First-principles data

* PbCd4SeTe4 (space group I4/mmm): r2SCAN meta-GGA density of states N(E) averaged over approximately EF ± 0.2 eV 0.295 states/eV per atom
* RbIO3 (space group R3m): SevenNet-0+D3(BJ) (machine-learned potential) V/N 19 A^3/atom [lab value: RbIO3 (Pm-3m): volume = 18.47 Å³/atom (diffraction)]
* BeSe2 (space group Pa-3): r2SCAN meta-GGA (remark: doubtful) direction-averaged optical dielectric constant 10.68, long-wavelength refractive index n∞ averaged over polarisation directions 3.267
* AuPtAg10 (space group Fmmm), +3% biaxial strain in the (100) plane: GGA-PBEsol V/N 17 A^3/atom
* CoZn2 (space group P-3m1): PET-OMat-S (machine-learned potential) c44 20.57 GPa, isotropic Poisson ratio (VRH) 0.369, longitudinal sound velocity vl (polycrystalline) 4.268 km s⁻¹, shear sound speed (polycrystalline) 1.944 km s⁻¹, Debye temperature derived from elastic moduli 276.9 K
* TaTi3Ge2 (space group P-3m1): PET-MAD-S 1.6 (machine-learned potential) c44 52.94 GPa, isotropic Poisson ratio (VRH) 0.304, longitudinal sound velocity vl (polycrystalline) 5.225 km s⁻¹, shear sound speed (polycrystalline) 2.773 km s⁻¹, Debye temperature derived from elastic moduli 367.3 K
* Ru2Si3 (space group P-3m1): OFR2 ΔEf -0.4 eV/atom
* Cs2SI3ClBr2 (space group Fmm2): r2SCAN meta-GGA hole eff. mass (directional harmonic avg.) 0.883 m_e, highest zone-center phonon frequency of the computed cell 278.9 cm^-1, mixing energy relative to Cs2SCl4Br2 and Cs2SI4Br2 in the I4/mmm structure 11.52 meV per atom
* Al3InBP5 (space group R3m): GFN1-xTB (tight binding) V/N 21 A^3/atom
* TiZrF6 (space group Fm-3m): SevenNet-l3i5 (machine-learned potential) (remark: not the ground state) ΔEf -3.4 eV/atom
* Bi2Au3K2Cs (space group R-3m): r2SCAN meta-GGA mass per unit volume 7.621 g/cm^3, average distance from each atom to its closest neighbor 3.093 Å, lattice constant a 6.423 Å, lattice parameter c 22.32 Å, mean distance d_avg of the 14 nearest atoms from the K site 3.770 Å
* WHfSc2O (space group P4/mmm): r2SCAN+SOC density of states N(E) averaged over approximately EF ± 0.2 eV 0.530 states/eV per atom